Calculated properties

We ran r2SCAN meta-GGA on GaAl₂P₃ (gallium aluminum phosphide) in P3m1 and found that its V/N is 20.5 Å3/atom.

When Sn₅Ge₃ (tin germanide) in Cm is calculated with GFN1-xTB (tight binding), the V/N is 29.6 Å3/atom.

When GaN (P63mc) is measured, the C44 is 105 GPa (298 K), the Poisson's ratio is 0.183 (298 K), the microindentation hardness is 10.2 GPa (wurtzite), the longitudinal speed of sound is 8 km/s (wurtzite), the transverse speed of sound is 4.444 km/s (single crystal, average of measured single-crystal elastic constants) and the Debye temperature is 600 K (wurtzite). We ran DFT (PBE) on wurtzite gallium(III) nitride in P6₃mc and found that its c44 is 84.79 GPa, its Poisson's ratio νH in the Hill approximation is 0.273, its empirical Vickers hardness estimate is 14.86 GPa, its longitudinal sound velocity vl (polycrystalline) is 7.419 km s⁻¹, its S-wave velocity of the polycrystalline material is 4.149 km s⁻¹ and its Debye temperature from elastic constants is 597.9 K.

When tetragonal hafnium dioxide is calculated with DFT (PBE) (remark: doubtful), the min. optical phonon freq. at Γ (imag. as negative) is 41.58 cm^-1.

When BaSb₂ (barium antimonide) in P2₁/m (+1.5% (001) biaxial strain) is calculated with SCAN, the electronic density of states near the Fermi level (within about 0.2 eV) is 0.131 states/eV per atom.

We ran PET-OMat-S+D3(BJ) (machine-learned potential) on Al₃Ga₅As₂Sb₆ in Pm ([010] axis strained uniaxially by +2.4%) and found that its V/N is 27.7 Å3/atom.

When the Y-Al-In compound Y₂Al₅In in I4/mmm is calculated with MACE-MPA-0 (machine-learned potential), the ΔEf is -0.39 eV/atom.

When the Pt-Ni-Ru compound PtNiRu₂ in C2/m is calculated with PET-OMat-S (machine-learned potential), the min. optical phonon freq. at Γ (imag. as negative) is 110.8 cm^-1.